Computed values

Compound; Space group; System; Functional; Remark; Result; experimental value
skutterudite LaOs₄As₁₂; -; external pressure of 9 GPa; PBEsol; -; mean atomic volume 17.4 Å³/atom; -
tausonite (SrTiO₃); -; (111) biaxial strain, ε = -2.4%; PBEsol; -; "energy relative to the unstrained structure 16.71 meV/atom; average in-plane stress (tensile positive) -9.726 GPa"; -
K2NiBr4; I4/mmm; -; LDA; -; net magnetic moment μ 0.06 μB/atom; -
Nb₆FePd; Pm-3; -; BEEF-vdW; -; "Poisson's ratio from the Hill-averaged bulk and shear moduli 0.319; polycrystalline longitudinal sound velocity 5.754 km/s; shear sound speed (polycrystalline) 2.967 km/s; elastic-constant Debye temperature TD 384.7 K"; -
LaCmBr₃Cl₃; P-6; uniaxial [11-20] strain of +3%, laterally clamped; r²SCAN50; -; maximum site-projected spin moment 6.655 μB; -
SrMnSn₃; Pm-3m; in the SrMnGa₃ lattice; r²SCAN; -; "average DOS within approximately ±0.4 eV of the Fermi level 0.397 states/eV per atom; spin polarisation near the Fermi level 21.42 %; polycrystalline shear modulus in the Voigt-Reuss-Hill approximation 42.79 GPa; VRH Young's modulus 116.0 GPa; elastic stiffness constant C11 292.6 GPa; elastic stiffness constant C12 55.29 GPa"; -
Y₂Au₃Si; Pmm2; (100) biaxial strain, ε = +0.5%; PBEsol; doubtful; energy relative to the unstrained structure 0.944 meV/atom; -
V2In; Cmcm; -; TM; doubtful: the cell isn't fully relaxed; formation energy 0.08 eV/atom; -
AlPO₂Se₂; P1; -; MS-PBEl; -; formation energy -1.42 eV/atom; -
Sr₃TiAl₂O₉; P-3m1; -; r²SCAN; -; average DOS within approximately ±0.4 eV of the Fermi level 0.537 states/eV per atom; -
PdPt₄; C2/m; +0.5% axial strain in the [010] direction; SevenNet-l3i5 (machine-learned potential); -; mean atomic volume 15.7 Å³/atom; -
Ir₂Ni₃; I4/mmm; -; PET-OMat-S (machine-learned potential); -; formation energy 0.05 eV/atom; -
La₅YSb₆; C2/m; -; PET-MAD-S 1.6 (machine-learned potential); -; mean atomic volume 34.2 Å³/atom; -
Mn₅Au; P-62m; -; r²SCAN; doubtful; net magnetic moment μ 0.62 μB/atom; -
γ-Si₃N₄; Fd-3m; +1.6% axial strain in the [110] direction; r²SCAN; -; me* 0.38 mₑ; Si3N4 (amorphous): electron mass 0.5 m_e (film, approximate value)
CuAl₃As₂Te₂; P-4m2; -; PBEsol; -; me* 0.38 mₑ; -
Ta₂Te₃; C2/m; (001) biaxial strain, ε = +1%; MS0; -; average DOS within approximately ±0.2 eV of the Fermi level 0.379 states/eV per atom; -
Ag; -; -; MS-PBEl; -; mean atomic volume 17.2 Å³/atom; volume 17.05 Å³/atom (293 K, diffraction)
LiAlSiS₄; I-4; -; PBEsol+D3(BJ); doubtful; directionally averaged hole effective mass (harmonic mean) 1.551 mₑ; -
LaH₂I; R-3m; -; PET-OMAD-S+D3(BJ) (machine-learned potential); -; incompressibility 47 GPa; -
RuCo4Ag3; Pmmm; -; PBEsol; -; "average DOS within approximately ±0.2 eV of the Fermi level 1.268 states/eV per atom; spin polarisation near the Fermi level -54.19 %; maximum site-projected spin moment 1.719 μB"; -
Ti₆IrBi; Pm-3; -; vdW-DF-cx; -; formation energy -0.38 eV/atom; -
MgZn₂Cl₆; C2/m; -; rVV10; doubtful; directionally averaged hole effective mass (harmonic mean) 1.506 mₑ; -
Cr₂TaZrC₄; P2/m; -; r²SCAN+rVV10; not the ground state; net magnetic moment μ 0.55 μB/atom; -